Calculated properties

Crystal; Symmetry; System; Theory; Result; experimental value
GaMo3O6; P1; -; r²SCAN; net moment 0.00 μB per atom; -
Cr3Ni3Pd; P4/mmm; -; r²SCAN; "density 8.40 g/cm³; energy above competing phases 46 meV/atom; cohesive energy 4.07 eV/atom; states at Fermi level 0.97 per eV per atom"; -
BaIn2Ge2As2; P-3m1; -; r2SCAN+rVV10; net moment 0.00 μB per atom; -
MoO; P-3m1; non-spin-polarized; r²SCAN; volume 12.9 Å³ per atom; -
FeIn2SiSe6; C2; -; r2SCAN+rVV10; volume 27.2 Å³ per atom; -
HoGaBr6; P-1; -; r2SCAN+rVV10; "density 4.46 g/cm³; energy above competing phases 5 meV/atom"; -
RbSr2AsI2; C2/m; -; r²SCAN; "density 3.46 g/cm³; energy above competing phases 229 meV/atom; cohesive energy 3.10 eV/atom"; -
SnNbF6; P42/nmc; -; PET-MAD, harmonic, on a structure that the potential relaxed and DFT didn't; "lowest optical phonon at Γ (negative if imaginary) by a learned potential 38 cm⁻¹; highest phonon at Γ without the LO shift by a learned potential 576 cm⁻¹; lowest phonon among the waves that double the cell (negative if imaginary) by a learned potential 22 cm⁻¹; most imaginary phonon (negative, or 0 if there is none) by a learned potential 0 cm⁻¹; top of the phonon spectrum by a learned potential 576 cm⁻¹; mean phonon frequency by a learned potential 266 cm⁻¹"; -
Cu2RhTiO6; P-1; -; r²SCAN; volume 10.5 Å³ per atom; -
ZrSe3; P2_1/m; -; r2SCAN+rVV10; energy of formation -1.24 eV per atom; -
ordered MnGe0.5Si0.5; P2_1; -; PBEsol; bulk modulus 211 GPa; -
1T-VSe2; P-3m1; -; r2SCAN+rVV10; "density 5.63 g/cm³; energy above competing phases 11 meV/atom; cohesive energy 4.29 eV/atom; states at Fermi level 0.45 per eV per atom"; -
ScInSb2; P2/m; -; r2SCAN+rVV10; net moment 0.00 μB per atom; -
GaCrGeS5; P-1; -; r2SCAN+rVV10; volume 22.1 Å³ per atom; -
Mn9Te2Cl16; Pnnm; -; r2SCAN+rVV10; volume 22.5 Å³ per atom; -
Nb3V2N6; P63/mcm; (0001) surface; r²SCAN; work function 3.64 eV; -
Ti4Nb3Sn; Im-3m; -; r²SCAN; "largest atomic moment 0.84 μB; magnetisation 0.00 T; size of the spin polarisation at Fermi level 0.00 %; lead of parallel spins over the best other order -30 meV per magnetic atom"; -
MnTlAs; P4/nmm; -; r²SCAN; energy of formation -0.31 eV per atom; -
InNbWN4; Cc; -; r²SCAN; energy of formation -0.57 eV per atom; -
NiCuCd2Zn2; Amm2; -; HSE06; computed band gap 0.00 eV; -
CoNi3; P6_3/mmc; -; PBEsol; "largest atomic moment 1.76 μB; magnetisation 1.02 T; size of the spin polarisation at Fermi level 82 %; lead of parallel spins over the best other order 47 meV per magnetic atom"; CoNi3 (alloy, Fm-3m): ordered moment = 1.9 μB (for Co, neutron diffuse scattering), saturation moment per atom = 0.9625 μB (magnetic induction)
PON; C2; -; r²SCAN; volume 15.8 Å³ per atom; -
MgFeGa; Cmcm; -; r²SCAN; energy of formation -0.11 eV per atom; -
berlinite (AlPO4); -; -; HSE06; computed least direct gap 7.80 eV; -